Calculated properties

| Crystal | Symmetry | System | Functional | Remark | Theoretical band gap [eV] | observed |
|---|---|---|---|---|---|---|
| scandium uranium copper silicide (ScU3Cu8Si8) | I4mm | (001) plane strained biaxially by +4.5%, remaining dimensions unchanged | HSE06 | - | 0.0 | - |
| tungsten boride (W2B3) | Cmcm | keeping the Cr2B3 lattice | r2SCAN+rVV10 | - | 0.0 | - |
| HfS2Br2 | C2/m | (001) plane strained biaxially by +4.5%, remaining dimensions unchanged | MGGAC | - | 2.0 | - |
| MnCN2 | P63/mmc | - | HSE06 | not the ground state | 2.6 | MnCN2 (R-3m): band gap = 3.4 eV (powder, 295 K, N K-edge X-ray emission and absorption) |